Simulation summary

Task: estimate the PBEsol+D3(BJ) result for Cu₂GeS₂Te (Imm2).
Answer: volume per atom 20.2 Å3/atom

Q: What does SCAN give for Cr4N (Cmmm)?
A: The volume per atom is 10.2 Å3/atom.

Task: estimate the r²SCAN result for L21 LuAu₂In.
Answer: volume per atom 20.2 Å3/atom
In experiments on it, the volume is 19.84 Å³/atom (diffraction).

Task: estimate the r2SCAN+D4 result for Al₄P₂AsSb (R3m).
Answer: volume per atom 22.9 Å3/atom

Q: What does r²SCAN give for MnAu₅ (P6̄2m) (at 3 GPa)?
A: The volume per atom is 16.9 Å3/atom.

Task: estimate the HSE result for Ga₄AlAs₃Sb₂ (R3m) (+2.4% biaxial strain in the (10-10) plane).
Answer: volume per atom 26.2 Å3/atom

Q: What does r²SCAN give for Cs2Na2HgAs2 (R-3m)?
A: The volume per atom is 38.4 Å3/atom.

Q: What does GGA-PBEsol give for Li₃Sc₃Ag₃Al₂Ga (Imm2)?
A: The volume per atom is 16.3 Å3/atom.